Task: estimate the HSE06 hybrid DFT result for a two-dimensional crystal of orthorhombic SiP (layer number N = 1).
Answer: ionization energy 6.29 eV

Q: What does r²SCAN+D3(BJ)-ATM give for a (110) slab of YSc₂N₃ (roughly 9 Å in thickness, a {100} face of the cubic parent, outermost yttrium substituted with gallium)?
A: The ionization energy is 4.40 eV.

Q: What does r2SCAN meta-GGA give for Zn_Al in Ni₂GaAl [Fm-3m] (sublattice concentration 1/8)?
A: The lattice constant a is 5.736 Å, the mean distance from the doped site to its 8 nearest neighbours is 2.506 Å and the change in volume per atom is 0.009 %.

Q: What does DFT (PBEsol) give for SiGe [P3m1]?
A: The lattice constant a is 3.923 Å and the lattice constant c is 12.86 Å.

Q: What does DFT (PBEsol) give for the (0 0 1) face of ZnSb₂O₆ [P4₂/mnm] (thickness t = 4.7 Å)?
A: The electron affinity is 6.12 eV.

Q: What does DFT (PBE) give for the (0 0 1) face of PtCu₄ [Immm] (thickness t = 6.5 Å)?
A: The work function is 4.13 eV.

In the lab, ZrTiO4 (alloy, Pbcn) shows a formation enthalpy of -3.496 eV/atom (298.15 K, oxide-melt solution calorimetry).
Q: What does DFT (PBE) give for ZrTiO₄ [Pc]?
A: The formation energy is -3.22 eV per atom.

Q: What does DFT (PBEsol) give for a (110) slab of ScInN₂ (roughly 9 Å in thickness, a {100} face of the cubic parent, outermost scandium substituted with gallium) (remark: doubtful)?
A: The density of states within about 0.2 eV of the Fermi level is 0.074 states/eV per atom.

Task: estimate the DFT (PBE) result for a two-dimensional crystal of Al₃GaSe₄.
Answer: electron effective mass 0.49 electron masses

Q: What does DFT-LDA give for Se_Te in 1T-CrTe₂ [P-3m1] (sublattice concentration 1/18) (remark: doubtful: it includes the strain energy of another functional's geometry)?
A: The substitution energy is -0.46 eV.

In experiments on FeAl (Pm-3m), the ordered moment is 0 μB (for Fe).
Q: What does SCAN give for CsCl-type FeAl?
A: The density of states within about 0.4 eV of the Fermi level is 1.006 states/eV per atom, the spin polarisation near the Fermi level is -78.97 % and the largest spin moment on one atom is 0.851 μB.

Task: estimate the HSE06@PBE result for the (1 1 0) face of ZrSnS₄ [Imma] (thickness t = 10.2 Å).
Answer: electron affinity 4.72 eV

Q: What does HSEsol give for Ge_As in zinc-blende AlAs (sublattice concentration 1/27) (remark: doubtful)?
A: The net spin moment of the cell is 1 μB.

Task: estimate the PBE+D3(BJ) result for a two-dimensional crystal of Sb₄As₃Br₃ [C2/m] (layer number N = 1).
Answer: work function 4.93 eV

Q: What does PBE+D3(BJ) give for a sheet of β-HfNBr [R-3m] (3 layers)?
A: The computed band gap is 1.89 eV.

Task: estimate the DFT (PBE) result for a neutral C interstitial in Ru2GeSi [P21] (32-atom cell).
Answer: largest shift of a host atom 0.428 Å

Task: estimate the r²SCAN+rVV10 result for HfVSi [P4/nmm].
Answer: density of states within about 0.2 eV of the Fermi level 0.405 states/eV per atom

Q: What does WC give for Pt substituting for Ni in NiMg [Pm-3m] (1 in 16)?
A: The density of states within about 0.4 eV of the Fermi level is 0.473 states/eV per atom.

Task: estimate the DFT-LDA result for the (1 0 0) face of beta-Sn (thickness t = 17.3 Å).
Answer: density of states within about 0.2 eV of the Fermi level 0.483 states/eV per atom

Q: What does DFT (PBEsol) give for Sc₂InGaAl₄O₁₂ [P1]?
A: The formation energy is -2.88 eV per atom.

Q: What does r²SCAN+rVV10 give for a two-dimensional crystal of SiSSe [P3m1] (3 ML)?
A: The hole mass (harmonic mean over directions) is 0.402 m_e.

Q: What does DFT (PBEsol) give for Al_P⁰ (site 2 of 6) in InGa₄AlP₆ [P3m1] (36-atom supercell)?
A: The computed gap between filled and empty levels is 0.000 eV.

Q: What does DFT (PBE) give for the (10-10) surface of MgCaO2 [R-3m] (4.6 Å film)?
A: The electron affinity is 1.14 eV.

Q: What does DFT (PBE) give for the (1 0 0) face of TaNbO₅ [Pmn2₁] (thickness t = 7.7 Å)?
A: The mean distance to the nearest neighbour is 1.867 Å, the distance between the film's outermost nuclei is 6.359 Å and the shortest distance between two atoms is 1.823 Å.

Task: estimate the DFT (PBEsol) result for a two-dimensional crystal of Nb₂Se₃S.
Answer: computed band gap 0.00 eV

Q: What does DFT (PBE) give for the (1 0 0) face of MoReNi₄ [C2/m] (thickness t = 11.5 Å)?
A: The surface energy is 2.49 J/m².

Q: What does r2SCAN meta-GGA give for a neutral Ti interstitial in HfZr2TiO8 [I-4] (24-atom cell, from the pure elements)?
A: The formation energy is 1.60 eV.

Experimentally, GaF3 (R-3c) has a band gap of 9.8 eV.
Q: What does DFT (PBEsol) give for rhombohedral GaF₃?
A: The computed widest gap near the Fermi level is 5.153 eV and the computed gap between filled and empty levels is 5.153 eV.

Q: What does DFT (PBE) give for the (1 0 0) face of alpha-cristobalite GeO₂ [P4₁2₁2] (thickness t = 9.9 Å) (remark: doubtful: it includes the strain energy of another functional's geometry)?
A: The surface energy is 0.51 J/m².

Q: What does r2SCAN meta-GGA give for Zn_Ga (site 1 of 3) in Ga₃Sn [Cm] (sublattice concentration 1/24) (remark: doubtful: it includes the strain energy of another functional's geometry)?
A: The substitution energy is 0.02 eV.

Q: What does r2SCAN meta-GGA give for the (0001) face of β-Sn₃N₄ [P6₃/m] (thickness t = 6.9 Å) (remark: doubtful: it includes the strain energy of another functional's geometry)?
A: The surface energy is 1.77 J/m².

Q: What does PW91 give for the (1 1 1) face of Cu3Au-type PtNi₃ (thickness t = 6.3 Å) (remark: doubtful)?
A: The density of states within about 0.2 eV of the Fermi level is 1.808 states/eV per atom.